Within GW (G₀W₀@r²SCAN), a sheet of α-zirconium nitride chloride (thickness of 3 layers) is found to have a calculated band gap of 3.07 eV. Experiment gives bulk ZrNCl (R-3m) a band gap of 2.5 eV.
Within DFT-PBEsol, the (110) surface plane of orthorhombic Cs₂Ni₃S₄ [Fmmm, no. 69] (slab thickness = 7.6 Å) is found to have a calculated band gap of 0.00 eV.
Within DFT-r2SCAN, the (100) surface plane of orthorhombic Li₂RuSnO₆ [Pnn2, no. 34] (slab thickness = 7.4 Å) is found to have a calculated band gap of 0.00 eV.
orthorhombic InAlS₃ [Cmc2₁, no. 36] was studied in r²SCAN+D3(BJ)-ATM, where its calculated band gap equals 2.53 eV.
The (110) surface plane of tetragonal VW₈ [I4/mmm, no. 139] (slab thickness = 19.9 Å) was studied in DFT-HSE06, where its calculated band gap equals 0.00 eV.
Within HISS+SOC, the (112̄0) surface plane of trigonal TlCdAsBr₆ [P312, no. 149] (slab thickness = 10.4 Å) is found to have a calculated band gap of 4.06 eV.
Within DFT-HSE06, the (010) surface plane of rhombohedral ordered Cd₀.₈Hg₀.₂S₀.₆Se₀.₄ [R3m, no. 160] (slab thickness = 8.4 Å) is found to have a calculated band gap of 2.24 eV.
Within DFT-PBEsol, the (010) surface plane of orthorhombic Co₅CuAl₆ [Cmmm, no. 65] (slab thickness = 6.1 Å) is found to have a calculated band gap of 0.00 eV.
The (100) surface plane of orthorhombic ordered Ga₀.₅Al₀.₅Sb [Pmn2₁, no. 31] (slab thickness = 8.7 Å) was studied in GW (G₀W₀@r²SCAN), where its calculated band gap equals 2.01 eV.
orthorhombic BaPb₄Te₂S₃ [Imm2, no. 44] was studied in DFT-HSE06, where its calculated band gap equals 1.18 eV.
Within HISS, the (101̄0) surface plane of hexagonal LaScCu₄ [P6/mmm, no. 191] (slab thickness = 11.0 Å) is found to have a calculated band gap of 0.00 eV.
Within DFT-HSE06, the (010) surface of Fe2Co2Al7 [C2/m] (3.7 Å film) is found to have a calculated band gap of 0.00 eV.
Within v2-sregTM, Ir2In3 [P-3m1] is found to have a calculated band gap of 0.00 eV.
Within DFT-HSE06, a (010) film of Ta₃Al (film thickness ~10 Å, plane indexed on the ordered lattice, In replacing the outermost Al atoms) is found to have a calculated band gap of 0.00 eV.
Within DFT-HSE06, monoclinic Ge₂Bi₂Se₅ [Cm, no. 8] is found to have a calculated band gap of 0.64 eV.
Within DFT-HSE06, the (010) surface plane of monoclinic Ag₂HgSnS₃Te [Cm, no. 8] (slab thickness = 8.2 Å) is found to have a calculated band gap of 2.15 eV.